Task: estimate the PBE0 result for Mn2ZrTiO6 (space group R3).
Answer: computed smallest direct gap 3.409 eV and largest single-site spin moment (m_max) 4.449 μ_B

Q: What does HSE06@PBE give for SnPS3 (space group P21/c)?
A: The computed smallest direct gap is 2.594 eV.

Q: What does HSE06@PBE give for Na2TaNbO6 (space group Pmm2) (at 12 GPa)?
A: The computed smallest direct gap is 4.139 eV.

Q: What does DFT-LDA give for CdSnZn2O4 (space group C2/m)?
A: The computed smallest direct gap is 1.154 eV.

Q: What does r2SCAN meta-GGA give for HgSn2ZnO4 (space group P4mm)?
A: The computed smallest direct gap is 0.244 eV.

Q: What does WC give for In3AlN4 (space group Pm) (on the lattice of In3GaN4)?
A: The computed smallest direct gap is 0.262 eV.

Q: What does HSE06@PBE give for GeSiO4 (space group P2_1/c) (-0.5% uniaxial strain along [010])?
A: The computed smallest direct gap is 4.975 eV.

Q: What does HSE06@PBE give for Sn4SSeTe2 (space group Pm)?
A: The computed smallest direct gap is 0.558 eV.

Q: What does DFT (PBEsol) give for GaLu3O6 (space group R3) (on the lattice of GaSc3O6)?
A: The computed smallest direct gap is 4.388 eV.

Q: What does PBE0 give for HfSnS4 (space group P3m1)?
A: The computed smallest direct gap is 3.370 eV.

Q: What does DFT-LDA give for ScGaO3 (space group I4/mcm)?
A: The computed smallest direct gap is 2.557 eV.

Task: estimate the HSE06 hybrid DFT result for Pb2SSe (space group P4/nmm) (+1.5% biaxial strain in the (001) plane, other dimensions held).
Answer: computed smallest direct gap 0.955 eV
Experimentally, unstrained PbS0.5Se0.5 (alloy, Fm-3m) has a band gap of 0.33 eV (300 K).

Task: estimate the GW (G0W0 from PBEsol) result for β-GaS (space group P6_3/mmc).
Answer: computed smallest direct gap 2.638 eV
In the lab, it shows a smallest direct gap of 3.1 eV (hexagonal layered).

Q: What does HSEsol give for CaPbTi2O5Te (space group Amm2)?
A: The computed smallest direct gap is 0.589 eV.

Q: What does PBEsol+D3 give for Cd3SeTe2 (space group P3m1)?
A: The computed smallest direct gap is 0.212 eV.

Task: estimate the DFT (PBEsol) result for a free-standing 2D crystal of TaNbSe2S2I4.
Answer: computed smallest direct gap 1.427 eV